First-principles data

When PtPdNi2Si2Ge2 [Pm] is calculated with r²SCAN, the energy of formation is -0.43 eV per atom.
When Fe$_3$Co$_2$Ni [Cmmm] is calculated with MACE-MPA-0 (machine-learned potential) (remark: doubtful: it relaxed to a cell whose proportions differ from the given one's by over 8%), the energy of formation is -0.01 eV per atom.
When Sn$_3$SiGe$_2$C$_6$ [Cm] is calculated with PET-OMAD-S (machine-learned potential), the energy of formation is 0.56 eV per atom.
When PdSeS [Pca2$_1$] is calculated with GGA-PBEsol, the energy of formation is -0.30 eV per atom.
When Ga$_5$P$_4$As [R3m] is calculated with MACE-MPA-0 (machine-learned potential), the energy of formation is -0.41 eV per atom.
When Ge$_2$Hf$_3$SiN$_8$ [Pm] is calculated with LAK (remark: doubtful: it includes the strain energy of another functional's geometry), the energy of formation is -1.05 eV per atom.
When Bi$_2$CdS$_4$ [I$\bar{4}$2d] is calculated with GGA-PBE, the energy of formation is -0.38 eV per atom.
We ran PBE+D3(BJ) on CsCd$_4$P$_3$ [R$\bar{3}$m] (remark: doubtful: it includes the strain energy of another functional's geometry) and found that its energy of formation is -0.19 eV per atom.
We ran WC on MgZn$_2$CdO$_4$ [Pm] and found that its energy of formation is -1.68 eV per atom.
When YAl3P3N [Cm] is calculated with vdW-DF-C09, the energy of formation is -0.93 eV per atom.
When Mg$_3$ZnCdO$_5$ [P2/m] is calculated with GGA-PBE, the energy of formation is -2.02 eV per atom.
When YSc3Pt4Bi4 [P-43m] is calculated with r²SCAN, the energy of formation is -1.09 eV per atom.
We ran r²SCAN on Ca4Bi2O [I4/mmm] and found that its energy of formation is -1.74 eV per atom.
When Si$_{12}$C$_{10}$SnGe [Amm2] is calculated with GGA-PBEsol, the energy of formation is 0.01 eV per atom.
We ran GGA-PBE on MoPb2 [P6222] (remark: doubtful: it includes the strain energy of another functional's geometry) and found that its energy of formation is 0.70 eV per atom.
We ran WC on Ni$_4$AgZn$_5$ [P4/mmm] (remark: doubtful: it includes the strain energy of another functional's geometry) and found that its energy of formation is -0.21 eV per atom.
When TiAl (titanium monoaluminide) [P$\bar{6}$m2] is calculated with LDA (remark: doubtful: it includes the strain energy of another functional's geometry), the energy of formation is -0.26 eV per atom. When TiAl (P4/mmm) is measured, the formation enthalpy is -72.7 kJ/mol, or -0.377 eV per atom.
We ran GGA-PBE on Cd$_6$S$_3$TeSe$_2$ [P31m] and found that its energy of formation is -0.59 eV per atom.
When a two-dimensional crystal of SnBiSbTe$_4$ [R3m] (1 layer) is calculated with LAK (remark: doubtful: it includes the strain energy of another functional's geometry), the energy of formation is -0.09 eV per atom.
When W2Cr5 [C2/m] is calculated with optB88-vdW (remark: doubtful: it includes the strain energy of another functional's geometry), the energy of formation is 0.10 eV per atom.
We ran PW91 on a two-dimensional crystal of 3R-molybdenum(IV) telluride (1 layer) (remark: doubtful: it includes the strain energy of another functional's geometry) and found that its energy of formation is -0.28 eV per atom.
When BiSbSeTe2 [R3m] is calculated with PBE+D3 (remark: doubtful: it includes the strain energy of another functional's geometry), the energy of formation is -0.24 eV per atom.
We ran RPBE on Sn$_2$Si$_4$C$_3$Ge$_3$ [P3m1] (remark: doubtful: it includes the strain energy of another functional's geometry) and found that its energy of formation is 0.45 eV per atom.
When LiMgPtSn [F$\bar{4}$3m] is calculated with SevenNet-l3i5 (machine-learned potential), the energy of formation is -0.67 eV per atom.
We ran LDA on HfZrTi2Nb2N6 [C2] (remark: doubtful: it includes the strain energy of another functional's geometry) and found that its energy of formation is -1.89 eV per atom.
We ran WC on GaAlPN [I2$_1$2$_1$2$_1$] and found that its energy of formation is -0.60 eV per atom.
When Cs$_2$YAgF$_6$ [Fm$\bar{3}$m] is calculated with r²SCAN, the energy of formation is -3.22 eV per atom.
When Ga5AsSb4 [Imm2] is calculated with SevenNet-0 (machine-learned potential), the energy of formation is -0.17 eV per atom.
We ran GGA-PBE on MnP-type nickel monosilicide and found that its energy of formation is -0.50 eV per atom. In experiments on it, the formation enthalpy is -20.6 kcal/mol (298 K).
We ran PBEsol+D3(BJ) on SrBiSbO$_6$ [P312] and found that its energy of formation is -1.65 eV per atom.
When In$_4$AlSbAs$_4$ [P1] is calculated with PBE+SOC (remark: doubtful: it includes the strain energy of another functional's geometry), the energy of formation is -0.27 eV per atom.
When Si3CGe2 [I-4m2] is calculated with PET-OMAD-S (machine-learned potential), the energy of formation is 0.24 eV per atom.